{"compound": "TiPt2Se3Te3", "space_group": "P3m1", "method": "r²SCAN+D3(BJ)", "mean atomic volume [Å3/atom]": 23.6}
{"compound": "TiMoWO9", "space_group": "P4mm", "method": "r²SCAN+rVV10", "density of states within about 0.4 eV of the Fermi energy [states/eV per atom]": 0.304, "DOS spin polarization near EF [%]": -61.54, "maximum atom-resolved spin moment [μB]": 0.644}
{"compound": "MgCdZnSe3", "space_group": "P63mc", "system": "at 1.5 GPa", "method": "r2SCAN meta-GGA", "mean atomic volume [Å3/atom]": 25.3}
{"compound": "B2 VRu", "system": "[111] axis strained uniaxially by +1.2%", "method": "WC", "density of states within about 0.2 eV of the Fermi energy [states/eV per atom]": 1.677, "Fermi-surface average of vF [10⁵ m/s]": 2.991}
{"compound": "α-PbO", "space_group": "P4/nmm", "system": "-1% uniaxial strain along [100]", "method": "GLLB-SC", "calculated minimum direct band gap [eV]": 3.746, "experiment": "unstrained PbO (P4/nmm): smallest direct gap 2.84 eV (300 K, optical absorption)"}
{"compound": "MgPdPtGe2", "space_group": "I-4m2", "method": "HSE06 hybrid DFT", "minimum optical phonon frequency ω_min at the Γ point (imaginary modes negative) [cm⁻¹]": 25.73}
{"compound": "Mg3WPd12", "space_group": "P4/mmm", "system": "pressurized to 12 GPa", "method": "DFT-LDA", "density of states within about 0.4 eV of the Fermi energy [states/eV per atom]": 0.688}
{"compound": "Rh4Zn3Bi", "space_group": "I4/mmm", "method": "HSE06 hybrid DFT", "calculated band gap Eg [eV]": 0.00}
{"compound": "MgZnLa2Sn2", "space_group": "Immm", "method": "HSE06 hybrid DFT", "remark": "without LO-TO splitting", "top zone-centre optical mode [cm⁻¹]": 239}
{"compound": "Li2HfF6", "space_group": "P-31m", "method": "WC", "calculated minimum direct band gap [eV]": 7.620}
{"compound": "LaTlSeTe", "space_group": "P-6m2", "method": "r2SCAN meta-GGA", "formation energy from the elements [eV atom⁻¹]": -1.50}
{"compound": "C6H5IN2", "space_group": "P-1", "method": "PET-MAD-S 1.6+D3(BJ) (machine-learned potential)", "mean atomic volume [Å3/atom]": 12.9}
{"compound": "PbZn4Se5", "space_group": "I-4m2", "method": "HSE06 hybrid DFT", "calculated minimum direct band gap [eV]": 2.067}
{"compound": "ordered Y3Sc0.5In0.5N4", "space_group": "P2/m", "method": "DFT (PBEsol)", "direction-averaged hole mass mh (harmonic mean) [m_0]": 0.433}
{"compound": "Rb2CaSe2O8", "space_group": "R-3m", "system": "-2.25% equibiaxial strain in (0001), other strain components zero", "method": "GLLB-SC", "calculated minimum direct band gap [eV]": 7.318}
{"compound": "C4H20B4Cl2N2O6", "space_group": "P-1", "system": "at 3 GPa", "method": "rVV10", "shear modulus (VRH average) [GPa]": 9.86, "Young's modulus (Voigt–Reuss–Hill average) [GPa]": 26.98, "Poisson's ratio (Hill)": 0.368}